Computed values

CuC₂N₃ (Cmcm), substitutional Ge impurity at the C site (GeC), sublattice concentration 1/12 by HISS → calculated max. energy gap near EF 2.134 eV, calculated energy of the lowest unoccupied state relative to the highest occupied state 2.134 eV
Ca₂BN₂F (Pnma), substitutional Ni impurity at the B site (NiB), sublattice concentration 1/8 by TM (remark: doubtful) → calculated max. energy gap near EF 1.466 eV
Sn₃GeSSe₇ (P3m1), neutral Sn-site vacancy (VSn) (site 1 of 3), supercell of 48 atoms by DD-RSH-CAM → calculated max. energy gap near EF 0.461 eV, calculated energy of the lowest unoccupied state relative to the highest occupied state 0.461 eV
LiAlMo₂O₈ (P1̄), substitutional W impurity at the Mo site (WMo) (site 1 of 2), sublattice concentration 1/8 by hybrid DFT (HSE06) → calculated max. energy gap near EF 5.362 eV, calculated energy of the lowest unoccupied state relative to the highest occupied state 5.362 eV
triclinic CaGe₂O₅, substitutional As impurity at the O site (AsO) (site 1 of 5), sublattice concentration 1/20 by HSEsol → calculated max. energy gap near EF 1.671 eV, calculated energy of the lowest unoccupied state relative to the highest occupied state 1.671 eV, M_tot per cell 1 Bohr magnetons, maximum site-projected spin moment 0.363 Bohr magnetons
LuVO₄ (C2/c), substitutional Ru impurity at the Lu site (Ru_Lu), sublattice concentration 1/4 by hybrid DFT (HSE06) → calculated max. energy gap near EF 2.197 eV, calculated energy of the lowest unoccupied state relative to the highest occupied state 2.197 eV, M_tot per cell 1 Bohr magnetons, maximum site-projected spin moment 0.697 Bohr magnetons [expt.: undoped LuVO4 (I41/amd): band gap 3.76 eV (optical absorption)]
In₃Ga₄AlAs₈ (Amm2) by hybrid DFT (HSE06) → calculated max. energy gap near EF 1.024 eV, calculated energy of the lowest unoccupied state relative to the highest occupied state 1.024 eV
Pb₃SSeTe (P3m1) by HSE12 → calculated max. energy gap near EF 1.095 eV, calculated energy of the lowest unoccupied state relative to the highest occupied state 1.095 eV
MgZnO₂ (Pmma), substitutional Ga impurity at the Zn site (GaZn) (site 1 of 2), sublattice concentration 1/8 by hybrid DFT (HSE06) → calculated max. energy gap near EF 3.761 eV, calculated energy of the lowest unoccupied state relative to the highest occupied state 0.000 eV [expt.: MgZnO2 (alloy, P63mc): band gap 4.5 eV (film)]
Y₂Sc₃In₃N₈ (P4̄m2), neutral antisite Y on the In sublattice (YIn) (site 1 of 3), supercell of 32 atoms by hybrid DFT (HSE06) → calculated max. energy gap near EF 1.828 eV, calculated energy of the lowest unoccupied state relative to the highest occupied state 1.828 eV
Mg₂PbMnO₆ (R3), substitutional In impurity at the Mg site (InMg) (site 1 of 2), sublattice concentration 1/8 by DFT (PBEsol) → calculated max. energy gap near EF 0.597 eV, calculated energy of the lowest unoccupied state relative to the highest occupied state 0.000 eV
Mg₃CdO₄ (Cmmm), substitutional Hg impurity at the Cd site (HgCd), sublattice concentration 1/4 by hybrid DFT (HSE06) → calculated max. energy gap near EF 3.238 eV, calculated energy of the lowest unoccupied state relative to the highest occupied state 3.238 eV